| Crystal | Symmetry | System | Functional | Remark | Result | measured |
|---|---|---|---|---|---|---|
| Y5AgSe8 | I-4 | - | HSE12s | - | threshold energy for strong absorption (10 per micrometer) 3.000 eV; R(589 nm) 26.59 %; RI at 589 nm 3.129; extinction coefficient at 589 nm 0.000; RI at 193 nm 1.959; extinction coefficient at 193 nm 2.004 | - |
| triclinic C$_{34}$H$_{44}$ | #2 | pressure: 4.5 GPa | r2SCAN+D3(BJ) | - | atomic volume 6.7 Å³ per atom | C34H44 (P-1) at ambient pressure: volume = 8.63 Å³/atom (223 K, diffraction) |
| monoclinic Na$_{6}$CrFeSi$_{2}$C$_{2}$O$_{14}$ | #6 | applied [010]–[100] shear of +2.25% | DFT (r2SCAN) | not the ground state | largest atomic spin magnetic moment 4.010 μB; energy difference ΔE with respect to the unstrained lattice 0.628 meV per atom; stress in shear 0.781 GPa | - |
| tetragonal Co$_{2}$NiGa | #123 | all spins aligned parallel | DFT (r2SCAN) | - | density of states N(E) averaged over approximately E$_{F}$ ± 0.4 eV 0.759 states/eV per atom; spin polarization near the Fermi level -56.75 %; largest atomic spin magnetic moment 1.721 μB | - |
| tetragonal PbHg$_{3}$Te$_{4}$ | #121 | - | hybrid DFT (HSE06) | - | atomic volume 38.5 Å³ per atom | - |
| tetragonal ErSnO | #129 | - | DFT (r2SCAN) | - | net spin moment 0.99 Bohr magnetons per atom | - |
| rhombohedral ScPd$_{2}$Ga$_{4}$ | #166 | +2% strain along [11-20], no Poisson relaxation | DFT-PBEsol | - | density of states N(E) averaged over approximately E$_{F}$ ± 0.2 eV 0.336 states/eV per atom; energy difference ΔE with respect to the unstrained lattice 3.566 meV per atom; axial stress under uniaxial loading (tensile positive) 3.384 GPa | - |
| trigonal Cr$_{2}$Ru | #164 | - | MACE-MPA-0 (machine-learned potential) | - | incompressibility 201 GPa | - |
| monoclinic W$_{2}$Pt$_{4}$Ni$_{3}$ | #12 | -1.2% axial strain in the [100] direction | optB86b-vdW | - | density of states N(E) averaged over approximately E$_{F}$ ± 0.2 eV 0.473 states/eV per atom | - |
| hexagonal TiWIr$_{6}$ | #187 | - | WC | - | density of states N(E) averaged over approximately E$_{F}$ ± 0.2 eV 0.398 states/eV per atom | - |
| rhombohedral MgTi$_{3}$Ru$_{4}$ | #166 | - | DFT-PBEsol | - | atomic volume 14.2 Å³ per atom | - |
| chalcopyrite copper gallium diselenide | #122 | applied [110]–[001] shear of +1.2% | DFT-PBEsol | doubtful: the gap is so narrow that the bands may be crossed or inverted | computed energy band gap 0.09 eV | unstrained CuGaSe2 (chalcopyrite, I-42d): band gap = 1.7 eV |
| trigonal ordered Ti$_{1.5}$Hf$_{1.5}$C$_{2}$ | #156 | - | MACE-MPA-0 (machine-learned potential) | - | ΔE$_{f}$ -0.75 eV/atom | - |
| TlI-type tin monosulfide | - | -2% biaxial strain parallel to (010) | DFT (r2SCAN) | - | lattice constant a 4.005 Å; unit-cell edge length b 11.94 Å; cell length c 4.007 Å; mass density 5.226 g/cc; average nearest-neighbor distance ⟨d$_{NN}$⟩ 2.587 Å; minimum first-shell coordination distance d$_{min}$ of Sn 2.587 Å | unstrained SnS (herzenbergite, GeS type, Pnma): density = 5.197 g/cm³ (298 K, X-ray diffraction) |
| rhombohedral Zr$_{2}$IrCo | #166 | - | DFT (r2SCAN) | - | ΔE$_{f}$ -0.66 eV/atom | - |
| rhombohedral InAs$_{4}$Al$_{2}$N$_{7}$ | #160 | constrained to the InGa$_{4}$Al$_{2}$N$_{7}$ lattice | DFT-PBEsol | - | density of states N(E) averaged over approximately E$_{F}$ ± 0.4 eV 0.285 states/eV per atom | - |
| rhombohedral Hf$_{2}$Mo$_{2}$C$_{3}$ | #166 | - | r2SCAN+rVV10 | - | ΔE$_{f}$ -0.34 eV/atom | - |
| orthorhombic CClF$_{3}$ (chlorotrifluoromethane) | #36 | pressure: 1 GPa | HSE06+D3 | - | computed direct band gap 8.766 eV | - |
| orthorhombic ordered GaP$_{0.2}$As$_{0.8}$ | #44 | +3% biaxial strain parallel to (001) | DFT (r2SCAN) | - | atomic volume 22.9 Å³ per atom | - |
| orthorhombic Pb$_{3}$SnS$_{2}$Se$_{2}$ | #25 | - | DFT (r2SCAN) | doubtful: the gap is so narrow that the bands may be inverted | effective mass of electrons 0.14 m_e | - |
| monoclinic NaO$_{2}$Br | #15 | constrained to the NaO$_{2}$Cl lattice | DSH | - | computed energy band gap 4.80 eV | - |
| hexagonal La$_{4}$PdCuZn$_{2}$ | #187 | - | r2SCAN+D3(BJ) | - | ΔE$_{f}$ -0.32 eV/atom | - |
| C6H18Cl4P2Si | P21/c | at 1 GPa | r2SCAN+rVV10 | doubtful | direction-averaged hole mass m$_{h}$ (harmonic mean) 2.816 m_e | - |
| cubic Mn$_{7}$Ni | #229 | - | DFT (r2SCAN) | doubtful | atomic volume 14.9 Å³ per atom | - |
| orthorhombic Sc$_{4}$Cu$_{3}$Pd | #65 | - | DFT-PBEsol | - | density of states N(E) averaged over approximately E$_{F}$ ± 0.2 eV 0.707 states/eV per atom | - |
| Ti4Mn3Rh | P4/mmm | - | rSCAN | - | computed energy band gap 0.00 eV | - |
| tetragonal PtLi$_{8}$ | #139 | -2.4% biaxial strain parallel to (001) | DFT (r2SCAN) | - | cell length c 4.201 Å; mass density 2.769 g/cc; average nearest-neighbor distance ⟨d$_{NN}$⟩ 2.602 Å; minimum first-shell coordination distance d$_{min}$ of Pt 2.636 Å; maximum distance from Pt to its first-shell neighbors 2.773 Å | - |
| tetragonal AgNaZnSiTe$_{4}$ | #82 | - | DFT-PBEsol | without LO-TO splitting | highest Γ-point phonon frequency 351 cm^-1 | - |
| monoclinic ZnSb$_{2}$SeSCl$_{2}$ | #8 | - | DFT-PBEsol | - | mass density 4.594 g/cc; average nearest-neighbor distance ⟨d$_{NN}$⟩ 2.546 Å; lattice constant a 13.95 Å; unit-cell edge length b 3.806 Å; cell length c 6.686 Å; cell angle beta (conventional cell) 90.63 deg | - |
| monoclinic Ba$_{2}$BiSb$_{3}$Se$_{8}$ | #8 | - | PBEsol+D3 | - | effective mass of electrons 0.22 m_e | - |
| tetragonal Co$_{5}$Ru$_{4}$ | #139 | constrained to the Co$_{5}$Pt$_{4}$ lattice | DFT (r2SCAN) | - | density of states N(E) averaged over approximately E$_{F}$ ± 0.2 eV 0.867 states/eV per atom; spin polarization near the Fermi level -18.92 %; largest atomic spin magnetic moment 2.021 μB | - |
| tetragonal Au$_{2}$MnSiSe$_{4}$ | #121 | - | DFT-PBEsol | - | atomic volume 23.7 Å³ per atom | - |